Q: What does r²SCAN give for Dy2FeC4 (Ibam, #72) (remark: 4f moments left out)?
A: The magnetic moment per atom is 0.00 μB per atom.

Task: estimate the r²SCAN result for MnRu4Ga3 (Im-3m, #229).
Answer: maximum local magnetic moment 3.42 μB, net magnetization 0.31 T, absolute spin polarisation at the Fermi level 19 % and energy by which FM order is favored over the best competing order 79 meV per magnetic atom

Task: estimate the HSE06, of the electrons alone, at long wavelengths result for La3YO6 (Ia-3, #206).
Answer: n_max − n_min 0.000 and refr. index 1.922

Q: What does r2SCAN+U give for ZnMn15O4F24 (Cm, #8)?
A: The volume is 11.9 Å3/atom.

Task: estimate the r²SCAN result for the (111) face of ZrZn2In (P4/mmm, #123).
Answer: WF 4.15 eV

Q: What does r²SCAN give for Fe2CoPt5 (P4/mmm)?
A: The maximum local magnetic moment is 3.50 μB, the net magnetization is 1.10 T, the absolute spin polarisation at the Fermi level is 30 % and the energy by which FM order is favored over the best competing order is 32 meV per magnetic atom.

Q: What does r²SCAN give for Zr4InGe7 (Pmm2, #25)?
A: The K_0 is 107 GPa.

Q: What does r²SCAN give for Hf2CAs (P63/mmc, #194)?
A: The shear modulus is 120 GPa and the E-modulus is 295 GPa.

Task: estimate the HSE result for HfTe5 (Cmcm, #63).
Answer: calculated electronic band gap 0.00 eV
Experimentally, it has a band gap of 0.03 eV (single crystal, Arrhenius fit of resistivity).

Task: estimate the r2SCAN+U result for Zn4Fe4Rh3VO16 (C2/m, #12).
Answer: magnetic moment per atom 0.07 μB per atom

Q: What does r2SCAN+rVV10 give for LiPdPb4 (I4/mcm)?
A: The K_0 is 51 GPa.

Task: estimate the an optimally tuned hybrid (PBE-based, with a spin-orbit correction) result for SnTa2O6 (Pnma).
Answer: calculated E_g,dir − E_g,fund (OT hybrid functional) 0.22 eV

Task: estimate the r²SCAN result for ThSi2 (P6/mmm, #191).
Answer: mass density 7.81 g cm⁻³, E_coh per atom 5.72 eV/atom and DOS at the Fermi level 0.429 per eV per atom
In experiments on it, the density is 7.828 g/cm³ (hexagonal, X-ray).

Q: What does r²SCAN give for BaPtGe2 (Cmcm)?
A: The K_0 is 76 GPa.

Task: estimate the r²SCAN result for the neutral v_O defect in Sr4Hf3TiO12 (P-1, #2) (at the O-rich extreme).
Answer: formation enthalpy 6.30 eV

Q: What does HSE give for Sr3In2(PO4)4 (P21/c, #14)?
A: The heat of formation is -2.61 eV/atom.

Task: estimate the r²SCAN result for Sr3Ga3N5 (P-1, #2).
Answer: STH level depth 0.48 eV and STH binding energy 0.083 eV

Q: What does HSEsol give for Zn8Ge8BiSb15 (C2)?
A: The mass density is 5.84 g cm⁻³ and the ΔE vs. competing phases is 27 meV atom⁻¹.

Task: estimate the r²SCAN result for the (010) face of Mn2Al2Ge (C2/m, #12).
Answer: WF 4.54 eV

Task: estimate the r2SCANh result for Bi17ScIn6O36 (P1, #1).
Answer: calculated electronic band gap 3.26 eV

Task: estimate the r2SCAN+rVV10 result for BaGaGe (P63/mmc).
Answer: volume 27.4 Å3/atom

Task: estimate the r²SCAN result for LaAu (Cmcm, #63).
Answer: heat of formation -0.90 eV/atom

Task: estimate the r²SCAN result for Ir3Al (Imm2, #44).
Answer: energy cost of the most favourable interchange of two atoms of different species 0.57 eV

Task: estimate the HSE result for Rb6SBr4 (R-3c).
Answer: calculated electronic band gap 2.69 eV